Computed values

CaSnHf2O6 (P4/mmm) was studied in SevenNet-l3i5 (machine-learned potential), where its lowest Γ-point phonon frequency excluding acoustic modes (imaginary reported as negative) equals -153.0 cm^-1.
In the lab, InP (F-43m) shows a volume of 25.27 Å³/atom (diffraction). Within GGA-PBEsol, zinc-blende InP (F-43m) is found to have a volume per atom of 25.4 A^3/atom.
Within r²SCAN, PbSnSSe (#38) (under 4 GPa) is found to have a lattice parameter a of 4.180 Å, a b-axis length of 4.126 Å, a lattice constant c of 11.43 Å, a ρ_calc of 7.362 g/cm3, a nearest-neighbor distance averaged over all atoms of 2.689 Å and a shortest center-to-vertex distance in the Pb coordination polyhedron of 2.754 Å.
3C-BaRuO₃ (under 4 GPa) was studied in GGA-PBEsol, where its DOS near EF (about ±0.2 eV) equals 0.713 states/eV per atom, its spin polarization near the Fermi level equals 2.85 %, its G_VRH equals 97.12 GPa, its isotropic Young's modulus in the Voigt–Reuss–Hill (VRH) scheme equals 250.1 GPa, its stiffness matrix element C11 equals 330.7 GPa and its stiffness matrix element C12 equals 129.1 GPa.
Within revTPSS, LiAgSn₂ (#164) is found to have a DOS near EF (about ±0.2 eV) of 0.380 states/eV per atom and a mean magnitude of the group velocity on the Fermi surface of 9.496 10⁵ m/s.
Within MACE-MPA-0 (machine-learned potential), AlNbO₄ (#88) is found to have a bulk elastic modulus of 178 GPa.
Within MS2, a sheet of PbBr2 (+4.8% biaxial strain in its plane) is found to have a conduction band minimum below the vacuum level of 4.31 eV.
Within LDA, ZrTaGe2 (Pmm2) (at 10 GPa) is found to have a volume per atom of 16.3 A^3/atom.
Hf₂CN (#123) was studied in PET-OMat-S (machine-learned potential), where its lowest Γ-point phonon frequency excluding acoustic modes (imaginary reported as negative) equals 152.0 cm^-1.
As (#221) was studied in GGA-PBE (remark: doubtful), where its mean magnitude of the group velocity on the Fermi surface equals 15.73 10⁵ m/s.
Sr₃Hf₂SnO₉ (#164) ((0001) in-plane biaxial strain of -0.8%) was studied in WC, where its hole effective mass mh* harmonically averaged over directions equals 1.171 m₀.
VWSi₄ (#12) was studied in r²SCAN, where its ΔHf equals -0.35 eV/atom.
Within r²SCAN, Pt (Fm-3m) is found to have a DOS near EF (about ±0.2 eV) of 1.696 states/eV per atom and a mean magnitude of the group velocity on the Fermi surface of 4.468 10⁵ m/s.
Within r²SCAN, MgCuCrO₄ (#62) is found to have a total magnetic moment per atom of 0.14 Bohr magnetons per atom.
LaSiGeTaO₈ (#119) was studied in LDA, where its ΔHf equals -2.87 eV/atom.
TiW2MoSi8 (Cmmm) was studied in SCAN, where its DOS near EF (about ±0.4 eV) equals 0.244 states/eV per atom.
Within r²SCAN, CuPt-ordered InP₀.₅As₀.₅ ((10-10) in-plane biaxial strain of +3%) is found to have a strain perpendicular to the (10-10) plane of -2.075 %.
Ge4TeSe3 (R3m) (+2.4% uniaxial strain along [0001]) was studied in PET-MAD-S 1.6 (machine-learned potential) (remark: doubtful: it relaxed to a cell whose proportions differ from the given one's by over 8%), where its ΔE vs. the undeformed cell equals 0.494 meV atom⁻¹ and its σ (uniaxial, tension positive) equals 0.210 GPa.
Within GGA-PBEsol, ordered Ge₀.₁Si₀.₉ (#82) (at the lattice parameters of SnSi₉) (remark: doubtful) is found to have a CBM effective mass of 0.26 m₀.
PtPd3Ni2Si3 (Amm2) was studied in WC, where its DOS near EF (about ±0.2 eV) equals 0.212 states/eV per atom.
ZrNb₃O₈ (#65) was studied in MACE-MPA-0 (machine-learned potential) (remark: without LO-TO splitting), where its highest-frequency Γ mode without LO–TO splitting equals 559 cm^-1.
cubic perovskite AgMgF₃ was studied in GGA-PBE, where its ΔHf equals -2.42 eV/atom.
Within PBE+U, Gd4NiGa6Si6 (Im-3m) is found to have a volume per atom of 18.3 A^3/atom.
Within MACE-MPA-0 (machine-learned potential), Si₄CSn₃ (#6) ([100] axis strained uniaxially by +0.8%) is found to have a volume per atom of 22.4 A^3/atom.